DFT results

* α-Al2O3, Sn incorporated on the Al sublattice, 1 out of 16: DFT (PBE) theoretical widest DOS gap near the Fermi level E_F 3.448 eV, theoretical energy of the lowest unoccupied state relative to the highest occupied state 0.048 eV; vs observed: undoped Al2O3 (α, R-3c): band gap 8.8 eV (300 K)
* trigonal TaSi2 (space group P3_212), neutral O in an interstitial position, 27-atom host supercell, Ta-rich regime: DFT (r2SCAN) defect formation enthalpy ΔH_f 0.19 eV
* monoclinic WMoS3Se (space group Cm), Sb incorporated on the S sublattice (site 5 of 6), x_Sb = 16.7%: DFT (PBE) (remark: doubtful) M_tot per cell 0.146 μB, largest local spin magnetic moment μ_spin 0.048 μB
* monoclinic YSc3AlN5 (space group Cm): PET-OMat-S (machine-learned potential) bulk modulus 175 GPa
* WCu5 (space group P6322), (10-10) surface, 11.6 Å film: DFT (PBEsol) electron work function 4.30 eV
* rhombohedral Ga2NP(11-20) (space group R3m), t_film = 5.3 Å: PET-OMat-S (machine-learned potential) surface energy 0.66 J/m²
* L12 Au3Cu: PBE+D3 D(E) averaged from about 0.2 eV below to about 0.2 eV above E_F 0.317 states/eV per atom
* ilmenite-type ZnSnO3 (space group R-3): DFT (PBEsol) a 5.302 Å, lattice parameter c 14.02 Å, calculated density 6.778 g/cm3, average distance from each atom to its closest neighbor 2.031 Å, separation of the closest pair of atoms 2.028 Å; vs observed: a = 5.284, c = 14.091 Å (powder, X-ray diffraction)